DFT results

HfTi2GeO8 [No. 47] by DFT-HSE06 => theoretical band gap 2.94 eV
ordered Sc0.5In0.5N [No. 59], under uniaxial strain of -1% in the [001] direction by DD-r2SCANH => theoretical band gap 2.97 eV
AgCuAl2 [No. 139], cell parameters taken from AgCuZn2 by DFT-HSE06 => theoretical band gap 0.00 eV
Mg6TiO8 [Fm-3m], +1.5% uniaxial strain along [001] by DSH => theoretical band gap 7.71 eV
W8NbMo [P-1] by optB86b-vdW => theoretical band gap 0.00 eV
Cd2SeTe [P3m1] by DFT (LDA) (remark: doubtful: the gap is so narrow that the bands may be crossed or inverted) => theoretical band gap 0.10 eV
TiRu5Al4 [No. 123] by vdW-DF3-opt2 => theoretical band gap 0.00 eV
BaCa2Al [No. 123], cell parameters taken from BaCa2Mg by r2SCAN+SOC => theoretical band gap 0.00 eV
ordered AlP0.25Sb0.75 [No. 115], cell parameters taken from Ga4PSb3 by DFT-r2SCAN => theoretical band gap 1.14 eV
Al4N3Sb [Pmm2] by DFT-r2SCAN => theoretical band gap 0.00 eV
YInO3 [No. 62] by DSH+SOC => theoretical band gap 5.42 eV [experiment: YInO3 (P63cm): band gap 3.8 eV (powder, diffuse reflectance edge)]
W2Mo2Si7Ge [No. 107], P = 1.5 GPa by DFT-r2SCAN => theoretical band gap 0.00 eV